First-principles data

r²SCAN run on BInS2 (space group R-3m, no. 166), 300 K finished: lattice contribution to the thermal conductivity = 0.69 W m⁻¹ K⁻¹, isotopically pure lattice thermal conductivity = 0.70 W m⁻¹ K⁻¹, κ_lat (grain size 100 nm) = 0.67 W m⁻¹ K⁻¹, lattice thermal diffusivity = 0.43 mm²/s, isochoric heat capacity Cv = 1.60 MJ/(m³ K), heat-capacity-weighted mean anharmonic linewidth relative to frequency (%) = 7.8
r²SCAN run on ZnSnAsP (space group Cc), at 300 K finished: lattice contribution to the thermal conductivity = 22 W m⁻¹ K⁻¹, isotopically pure lattice thermal conductivity = 23 W m⁻¹ K⁻¹, κ_lat (grain size 100 nm) = 6.4 W m⁻¹ K⁻¹, lattice thermal diffusivity = 14 mm²/s, isochoric heat capacity Cv = 1.60 MJ/(m³ K), heat-capacity-weighted mean anharmonic linewidth relative to frequency (%) = 0.84 [experiment: ZnSnAsP (alloy, I-42d): thermal conductivity 2.3 W/(m K) (300 K, flash thermal diffusivity)]
r²SCAN run on BiGaO3 (space group Pmc21, no. 26), 300 K finished: lattice contribution to the thermal conductivity = 2.9 W m⁻¹ K⁻¹, isotopically pure lattice thermal conductivity = 2.9 W m⁻¹ K⁻¹, κ_lat (grain size 100 nm) = 2.2 W m⁻¹ K⁻¹, lattice thermal diffusivity = 1.1 mm²/s, isochoric heat capacity Cv = 2.58 MJ/(m³ K), heat-capacity-weighted mean anharmonic linewidth relative to frequency (%) = 6.1
r2SCAN+rVV10 run on MgGa2SnAs4 (space group I-42m), at 300 K finished: lattice contribution to the thermal conductivity = 16 W m⁻¹ K⁻¹, isotopically pure lattice thermal conductivity = 16 W m⁻¹ K⁻¹, κ_lat (grain size 100 nm) = 6.4 W m⁻¹ K⁻¹, lattice thermal diffusivity = 10 mm²/s, isochoric heat capacity Cv = 1.55 MJ/(m³ K), heat-capacity-weighted mean anharmonic linewidth relative to frequency (%) = 0.66
r2SCAN+rVV10 run on Ba2S8Sn3 (space group C2/m, no. 12), 600 K finished: lattice thermal conductivity along the a axis = 1.1 W m⁻¹ K⁻¹, b-direction phonon thermal conductivity kph = 1.1 W m⁻¹ K⁻¹, κ_lat (c axis) = 1.5 W m⁻¹ K⁻¹
r²SCAN run on Al4O7Sr (space group C2/c, no. 15), 300 K finished: lattice contribution to the thermal conductivity = 8.4 W m⁻¹ K⁻¹, isotopically pure lattice thermal conductivity = 8.4 W m⁻¹ K⁻¹, κ_lat (grain size 100 nm) = 5.4 W m⁻¹ K⁻¹, lattice thermal diffusivity = 3.9 mm²/s, isochoric heat capacity Cv = 2.13 MJ/(m³ K), heat-capacity-weighted mean anharmonic linewidth relative to frequency (%) = 1.1
r²SCAN run on BiLaO2Te (space group I4mm, no. 107), 300 K finished: lattice contribution to the thermal conductivity = 1.8 W m⁻¹ K⁻¹, isotopically pure lattice thermal conductivity = 1.8 W m⁻¹ K⁻¹, κ_lat (grain size 100 nm) = 1.7 W m⁻¹ K⁻¹, lattice thermal diffusivity = 1.0 mm²/s, isochoric heat capacity Cv = 1.76 MJ/(m³ K), heat-capacity-weighted mean anharmonic linewidth relative to frequency (%) = 5.9
r²SCAN run on BaAl2GeS6 (space group P1), at 600 K finished: lattice thermal conductivity along the a axis = 0.59 W m⁻¹ K⁻¹, b-direction phonon thermal conductivity kph = 0.59 W m⁻¹ K⁻¹, κ_lat (c axis) = 0.62 W m⁻¹ K⁻¹
r²SCAN run on CsGdP4O12 (space group P21/c), at 300 K finished: lattice contribution to the thermal conductivity = 1.2 W m⁻¹ K⁻¹, isotopically pure lattice thermal conductivity = 1.2 W m⁻¹ K⁻¹, κ_lat (grain size 100 nm) = 1.0 W m⁻¹ K⁻¹, lattice thermal diffusivity = 0.62 mm²/s, isochoric heat capacity Cv = 1.93 MJ/(m³ K), heat-capacity-weighted mean anharmonic linewidth relative to frequency (%) = 1.8
r²SCAN run on HLa2NTe (space group I-4m2, no. 119), 600 K finished: lattice contribution to the thermal conductivity = 2.6 W m⁻¹ K⁻¹, isotopically pure lattice thermal conductivity = 2.6 W m⁻¹ K⁻¹, κ_lat (grain size 100 nm) = 2.1 W m⁻¹ K⁻¹, lattice thermal diffusivity = 1.5 mm²/s, isochoric heat capacity Cv = 1.72 MJ/(m³ K), heat-capacity-weighted mean anharmonic linewidth relative to frequency (%) = 4.0
r2SCAN+U run on F6Li2V (space group P42/mnm, no. 136), 300 K finished: lattice contribution to the thermal conductivity = 2.8 W m⁻¹ K⁻¹, isotopically pure lattice thermal conductivity = 2.8 W m⁻¹ K⁻¹, κ_lat (grain size 100 nm) = 2.5 W m⁻¹ K⁻¹, lattice thermal diffusivity = 0.85 mm²/s, isochoric heat capacity Cv = 3.24 MJ/(m³ K), heat-capacity-weighted mean anharmonic linewidth relative to frequency (%) = 6.2
r2SCAN+rVV10 run on GeHg2O4 (space group Fddd, no. 70), 300 K finished: lattice thermal conductivity along the a axis = 2.5 W m⁻¹ K⁻¹, b-direction phonon thermal conductivity kph = 1.5 W m⁻¹ K⁻¹, κ_lat (c axis) = 5.1 W m⁻¹ K⁻¹
r2SCAN+rVV10 run on MoSSe (space group P-3m1, no. 164), 300 K finished: lattice contribution to the thermal conductivity = 44 W m⁻¹ K⁻¹, isotopically pure lattice thermal conductivity = 50 W m⁻¹ K⁻¹, κ_lat (grain size 100 nm) = 19 W m⁻¹ K⁻¹, lattice thermal diffusivity = 24 mm²/s, isochoric heat capacity Cv = 1.86 MJ/(m³ K), heat-capacity-weighted mean anharmonic linewidth relative to frequency (%) = 0.26
r²SCAN run on NiIn2S4 (space group Imma), at 300 K finished: lattice thermal conductivity along the a axis = 6.9 W m⁻¹ K⁻¹, b-direction phonon thermal conductivity kph = 7.4 W m⁻¹ K⁻¹, κ_lat (c axis) = 7.5 W m⁻¹ K⁻¹
r2SCAN+rVV10 run on Ac2I2Si (space group R-3m, no. 166), 300 K finished: lattice contribution to the thermal conductivity = 2.8 W m⁻¹ K⁻¹, isotopically pure lattice thermal conductivity = 2.8 W m⁻¹ K⁻¹, κ_lat (grain size 100 nm) = 1.9 W m⁻¹ K⁻¹, lattice thermal diffusivity = 2.8 mm²/s, isochoric heat capacity Cv = 0.98 MJ/(m³ K), heat-capacity-weighted mean anharmonic linewidth relative to frequency (%) = 2.1
r²SCAN run on AsCl2Pr3S5 (space group Cc, no. 9), 300 K finished: lattice contribution to the thermal conductivity = 1.1 W m⁻¹ K⁻¹, isotopically pure lattice thermal conductivity = 1.1 W m⁻¹ K⁻¹, κ_lat (grain size 100 nm) = 0.82 W m⁻¹ K⁻¹, lattice thermal diffusivity = 0.70 mm²/s, isochoric heat capacity Cv = 1.56 MJ/(m³ K), heat-capacity-weighted mean anharmonic linewidth relative to frequency (%) = 2.5
r2SCAN+U run on CrLi2O4V (space group C2/m, no. 12), 300 K finished: lattice thermal conductivity along the a axis = 6.0 W m⁻¹ K⁻¹, b-direction phonon thermal conductivity kph = 14 W m⁻¹ K⁻¹, κ_lat (c axis) = 12 W m⁻¹ K⁻¹
r²SCAN run on As3Ca2Zn2 (space group C2/m, no. 12), 300 K finished: lattice thermal conductivity along the a axis = 1.7 W m⁻¹ K⁻¹, b-direction phonon thermal conductivity kph = 3.1 W m⁻¹ K⁻¹, κ_lat (c axis) = 2.1 W m⁻¹ K⁻¹
r2SCAN+U run on As2CoO7Sr (space group P21/c, no. 14), 600 K finished: lattice contribution to the thermal conductivity = 1.5 W m⁻¹ K⁻¹, isotopically pure lattice thermal conductivity = 1.5 W m⁻¹ K⁻¹, κ_lat (grain size 100 nm) = 1.3 W m⁻¹ K⁻¹, lattice thermal diffusivity = 0.53 mm²/s, isochoric heat capacity Cv = 2.72 MJ/(m³ K), heat-capacity-weighted mean anharmonic linewidth relative to frequency (%) = 4.8
r2SCAN+rVV10 run on AlAs3Ba3 (space group Cmce, no. 64), 300 K finished: lattice thermal conductivity along the a axis = 1.1 W m⁻¹ K⁻¹, b-direction phonon thermal conductivity kph = 1.1 W m⁻¹ K⁻¹, κ_lat (c axis) = 1.2 W m⁻¹ K⁻¹
r2SCAN+rVV10 run on NSeTa (space group R-3m, no. 166), 600 K finished: lattice contribution to the thermal conductivity = 11 W m⁻¹ K⁻¹, isotopically pure lattice thermal conductivity = 11 W m⁻¹ K⁻¹, κ_lat (grain size 100 nm) = 7.2 W m⁻¹ K⁻¹, lattice thermal diffusivity = 4.5 mm²/s, isochoric heat capacity Cv = 2.37 MJ/(m³ K), heat-capacity-weighted mean anharmonic linewidth relative to frequency (%) = 1.5
r2SCAN+U run on Al4Mn3O12Y (space group Im-3, no. 204), 600 K finished: lattice contribution to the thermal conductivity = 5.5 W m⁻¹ K⁻¹, isotopically pure lattice thermal conductivity = 5.9 W m⁻¹ K⁻¹, κ_lat (grain size 100 nm) = 4.3 W m⁻¹ K⁻¹, lattice thermal diffusivity = 1.4 mm²/s, isochoric heat capacity Cv = 4.06 MJ/(m³ K), heat-capacity-weighted mean anharmonic linewidth relative to frequency (%) = 2.9
r²SCAN run on InIrO4 (space group P21/c), at 600 K finished: lattice contribution to the thermal conductivity = 7.4 W m⁻¹ K⁻¹, isotopically pure lattice thermal conductivity = 7.4 W m⁻¹ K⁻¹, κ_lat (grain size 100 nm) = 5.4 W m⁻¹ K⁻¹, lattice thermal diffusivity = 2.3 mm²/s, isochoric heat capacity Cv = 3.24 MJ/(m³ K), heat-capacity-weighted mean anharmonic linewidth relative to frequency (%) = 2.0
r²SCAN run on monazite-type LaAsO4 (space group P21/c), at 600 K finished: lattice contribution to the thermal conductivity = 1.6 W m⁻¹ K⁻¹, isotopically pure lattice thermal conductivity = 1.6 W m⁻¹ K⁻¹, κ_lat (grain size 100 nm) = 1.5 W m⁻¹ K⁻¹, lattice thermal diffusivity = 0.58 mm²/s, isochoric heat capacity Cv = 2.72 MJ/(m³ K), heat-capacity-weighted mean anharmonic linewidth relative to frequency (%) = 4.9